With HSE06+D3, we obtain for tungsten tetraboride (#194) a formation energy per atom of -0.3 eV per atom.
With DFT (r2SCAN), we obtain for ZnMn₂As₂ (#164) (remark: in its own antiferromagnetic order) a net magnetic moment μ of 0.0 μB/atom.
With AM05, we obtain for CuH (P63mc) a lattice constant a of 2.820 Å and a length of lattice vector c of 4.476 Å. In experiments on it, a = 2.89, c = 4.61 Å (wurtzite, X-ray and neutron diffraction).
With DFT (PBEsol), we obtain for L21 MnRh₂Ge (remark: in its own antiferromagnetic order) a net magnetic moment μ of 0.0 μB/atom. Experimentally, it has a saturation moment per atom of 1.07 μB (L21, spontaneous magnetisation at 4.2 or 5 K).
With r²SCAN+rVV10, we obtain for A15 V₃Ge an E_coh of 5.12 eV per atom.
With revPBE+D3, we obtain for inverse spinel iron orthotitanate (#74) (remark: D3 may have made this false) a lattice constant a of 5.810 Å, a b-axis length of 5.988 Å and a length of lattice vector c of 8.533 Å.
Calculations on gray antimony (Sb) with revPBE+D3 yield a calculated electronic band gap of 0.0 eV. Measurements on Sb (amorphous) find a band gap of 0.1 eV.
With PBE0, we obtain for TaPt3 (P21/m) a lattice constant a of 4.890 Å, a b-axis length of 5.548 Å, a length of lattice vector c of 9.300 Å and a β of 100.76 °.
With LAK, we obtain for antiferroelectric potassium cyanide a formation energy per atom of -0.4 eV per atom. In experiments on KCN (Fm-3m), the formation enthalpy is -0.3887 eV/atom (298 K).
With HLE17, we obtain for perovskite holmium cobaltite (at the r2SCAN+U geometry) (remark: 4f levels left out) a calculated minimum direct band gap of 1.09 eV.
With r²SCAN+rVV10, we obtain for zirconium tin carbide MAX phase an atomic volume of 18 Å3/atom.
With PBE0, we obtain for Sr2SnS3F2 (Pnma) a calculated minimum direct band gap of 3.99 eV.
With rev-vdW-DF2, we obtain for 1T-hafnium ditelluride (#164) a lattice constant a of 3.932 Å and a length of lattice vector c of 6.690 Å. Experiment gives it a = 3.949, c = 6.651 Å (octahedral coordination).
Calculations on AlTa₄C₃ MAX phase with revPBE yield an atomic volume of 13 Å3/atom. In experiments on it, the volume is 12.64 Å³/atom (293 K, diffraction).
Calculations on chrome carbide (#62) with r²SCAN+D3 yield a site-resolved spin magnetic moment of Cr of 1.55 μB and a site-resolved spin magnetic moment of C of 0.07 μB.
With AM05, we obtain for Cu₃MgO₆H₆Cl₂ (#164) a site-resolved spin magnetic moment of Cu of 0.59 μB.